Simulation summary

Within DFT (PBEsol), CuAuAl₂Te₄ [I4̄] (P = 2 GPa) is found to have an electron effective mass of 0.09 electron masses.

V2GaSi [P63/mmc] was studied in DFT-LDA, where its density of states within about 0.2 eV of the Fermi level equals 0.822 states/eV per atom.

CSe2 [R-3c] (at 1 GPa) was studied in HSE06+D3, where its volume equals 29 Å³ per atom.

Within HSE06 hybrid DFT, Ca₂MoSeO₈ [I4̄] ([110], [001] shear strain component = +5.4%) is found to have a theoretical band gap of 5.5 eV.

Within PET-OMAD-S (machine-learned potential), ordered Hf₂Te₀.₅S₀.₅ [P6̄m2] (ordered P6̄m2 structure with 50% unlike-atom pairs) is found to have a bulk modulus of 115 GPa.

Within QSGW, ordered AlAs₀.₈Sb₀.₂ [I4̄] is found to have a theoretical band gap of 2.2 eV.

VSn3Se8 [P-3m1] was studied in r²SCAN+D3(BJ), where its density of states within about 0.4 eV of the Fermi level equals 0.529 states/eV per atom, its spin polarisation near the Fermi level equals 39.76 % and its largest spin moment on one atom equals 1.531 μB.

Within DFT-LDA, FeNi₉Pd₂ [P4/mmm] is found to have a theoretical band gap of 0.0 eV.

BaMg2Si2O7 [C2/c] (+1% uniaxial strain along [100]) was studied in r²SCAN+D3(BJ)-ATM+SOC, where its energy relative to the unstrained cell equals 0.325 meV/atom and its uniaxial stress, positive in tension equals 0.782 GPa.

Within MACE-MPA-0 (machine-learned potential), Zr₃TaC₂ [C2/m] is found to have an elastic Debye temperature of 305.4 K.

AlB₄NP₄ [R3m] (P = 5 GPa) was studied in r2SCAN meta-GGA, where its volume equals 11 Å³ per atom.

AlHf₂NbO₈ [I4̄m2] (-2.4% (001) biaxial strain) was studied in HSE06 hybrid DFT, where its theoretical band gap equals 4.0 eV.

Mg2YBiO6 [R3] was studied in HSE06 hybrid DFT, where its formation energy equals -2.4 eV per atom.

Within evGW@r²SCAN, Sr2AuO2I [R-3m] is found to have a theoretical band gap of 4.8 eV.

4H-carborundum ([11̄00], [0001] shear strain component = +1.2%) was studied in DFT-LDA (remark: doubtful), where its electron effective mass equals 0.35 electron masses. In the lab, unstrained SiC (4H, P63mc) shows an electron mass of 0.36 m_e (300 K).

Fe₇Pb [I4/mmm] was studied in DFT (PBEsol), where its magnetic moment equals 2.0 μB per atom.

Within r2SCAN meta-GGA, LaNi2S4 [I41/a] is found to have a formation energy of -1.1 eV per atom.

HfAuCuIn [F4̄3m] (in the HfPdCuIn lattice) was studied in DFT (PBEsol) (remark: doubtful), where its mean Fermi velocity equals 7.097 10⁵ m/s.

Within HSE06 hybrid DFT, CsCuBr3 [I4/mmm] is found to have a theoretical band gap of 0.7 eV. As measured, CsCuBr3 (orthorhombic, face-sharing octahedral dimers, C2221) has a band gap of 1.8 eV (powder, 300 K, diffuse reflectance UV-Vis).

In4B2P5Sb [P3m1] was studied in M06-SX (remark: doubtful), where its density of states within about 0.4 eV of the Fermi level equals 0.083 states/eV per atom.

Cu2CdSnSeTe3 [Cm] (-1% uniaxial strain along [100]) was studied in r2SCAN meta-GGA (remark: doubtful: the gap is so narrow that the bands may be crossed or inverted), where its theoretical band gap equals 0.1 eV.

K3AlF6 [R-3] was studied in DFT (PBEsol), where its volume equals 16 Å³ per atom.

Within r2SCAN meta-GGA, CuGaCl₄ [I4̄] is found to have a shear modulus (Hill average) of 7.23 GPa, a Young's modulus (Hill average) of 17.60 GPa, an elastic constant C11 of 15.57 GPa, an elastic constant C12 of 3.34 GPa and an elastic constant C13 of 9.89 GPa.

Ag2CrGaO4 [C2/m] was studied in DFT (PBEsol), where its magnetic moment equals 0.0 μB per atom.